TASK run on CdHgZn2Te4 [Cm], Bi substituting for Hg, 1 in 4 finished: calculated widest gap near the Fermi level = 1.324 eV, calculated gap between filled and empty levels = 0.000 eV
TASK run on GaAl5As5Sb [Pm] finished: calculated widest gap near the Fermi level = 1.768 eV, calculated gap between filled and empty levels = 1.768 eV
r2SCAN+D3(BJ)-ATM run on In4P2AsSb [I-4, no. 82], Se at the As position (Se_As), site fraction 1/5 finished: calculated widest gap near the Fermi level = 0.400 eV, calculated gap between filled and empty levels = 0.000 eV
hybrid DFT (HSE06) run on Zn2STe [R3m, no. 160], neutral vacancy on the S sublattice (V_S) (site 2 of 2), supercell of 32 atoms finished: calculated widest gap near the Fermi level = 1.334 eV, calculated gap between filled and empty levels = 1.334 eV [measured: undoped ZnS0.5Te0.5 (alloy): band gap 2.36 eV]
hybrid DFT (HSE06) run on NbZr2LaO8 [I-4, no. 82], neutral La self-interstitial (La_i), supercell of 24 atoms finished: calculated widest gap near the Fermi level = 2.727 eV, calculated gap between filled and empty levels = 0.000 eV
MN12-SX run on IGZO [R3m, no. 160] finished: calculated widest gap near the Fermi level = 2.480 eV, calculated gap between filled and empty levels = 2.480 eV [measured: InGaZnO4 (R-3m): band gap 3.27 eV (powder, optical gap)]
hybrid DFT (HSE06) run on BaO8Cl2 [Fddd, no. 70] finished: calculated widest gap near the Fermi level = 8.005 eV, calculated gap between filled and empty levels = 8.005 eV
DD-PBE0 run on Ga2In4Se5S [P3m1, no. 156] finished: calculated widest gap near the Fermi level = 1.159 eV, calculated gap between filled and empty levels = 1.159 eV
r2SCAN0 run on Zn2Hg4Se3Te3 [Pm, no. 6] finished: calculated widest gap near the Fermi level = 0.903 eV, calculated gap between filled and empty levels = 0.903 eV
DFT (r2SCAN) run on sodium ferrite [Pc, no. 7], Sn at the Fe position (Sn_Fe), site fraction 1/8 finished: calculated widest gap near the Fermi level = 1.820 eV, calculated gap between filled and empty levels = 0.328 eV
DFT-PBEsol run on RbCsH2 [P4/mmm, no. 123], neutral Rb-on-Cs antisite (Rb_Cs), supercell of 32 atoms finished: calculated widest gap near the Fermi level = 2.169 eV, calculated gap between filled and empty levels = 2.169 eV
DD-RSH-CAM run on VRb3CO8 [Cm, no. 8], neutral vacancy on the O sublattice (v_O) (site 5 of 6), supercell of 26 atoms finished: calculated widest gap near the Fermi level = 7.432 eV, calculated gap between filled and empty levels = 7.432 eV
DFT-PBEsol run on tristrontium silicate [P4/ncc, no. 130], Ir at the Sr position (Ir_Sr) (6-fold site), site fraction 1/12 (remark: doubtful) finished: calculated widest gap near the Fermi level = 1.705 eV
MS-PBEl run on MgSc6SnN8 [P-42m], S substituting for N (next to 1 Mg and 3 Sc), 1 in 16 finished: calculated widest gap near the Fermi level = 1.646 eV, calculated gap between filled and empty levels = 0.000 eV
DSH run on benitoite-type BaSi4O9, Br at the O position (Br_O) (2-fold site), site fraction 1/18 (remark: doubtful) finished: calculated widest gap near the Fermi level = 3.907 eV
TASK run on silver tricyanomethanide [Ima2, no. 46], Ge at the N position (Ge_N) (site 1 of 2), site fraction 1/12 finished: calculated widest gap near the Fermi level = 1.880 eV, calculated gap between filled and empty levels = 0.578 eV
DFT (LDA) run on FeCs3Br5 [I4/mcm, no. 140] finished: calculated widest gap near the Fermi level = 1.639 eV, calculated gap between filled and empty levels = 0.000 eV
r2SCANh run on Al3Ga4InN8 [Cm, no. 8] finished: calculated widest gap near the Fermi level = 3.075 eV, calculated gap between filled and empty levels = 3.075 eV
hybrid DFT (HSE06) run on In2BaAs2 [P2/m, no. 10], Sn at the As position (Sn_As) (site 2 of 4), site fraction 1/16 finished: calculated widest gap near the Fermi level = 0.271 eV, calculated gap between filled and empty levels = 0.000 eV
hybrid DFT (HSE06) run on Ga3Al5As8 [Pmm2] finished: calculated widest gap near the Fermi level = 2.037 eV, calculated gap between filled and empty levels = 2.037 eV
DFT-PBEsol run on rhombohedral perovskite AlBiO3, Cr at the Bi position (Cr_Bi), site fraction 1/8 finished: calculated widest gap near the Fermi level = 1.853 eV, calculated gap between filled and empty levels = 1.853 eV
r2SCAN0 run on calcium diselenite [C2/c, no. 15] finished: calculated widest gap near the Fermi level = 6.044 eV, calculated gap between filled and empty levels = 6.044 eV
DFT-PBEsol run on AgP2VS6, sheet (remark: not the ground state; doubtful) finished: calculated widest gap near the Fermi level = 0.391 eV
HISS run on AlWO4 [C2/m, no. 12], vanadium at the W position, site fraction 1/6 finished: calculated widest gap near the Fermi level = 2.936 eV, calculated gap between filled and empty levels = 2.936 eV, net spin moment of the cell = 1 μB, largest spin moment on one atom = 0.843 μB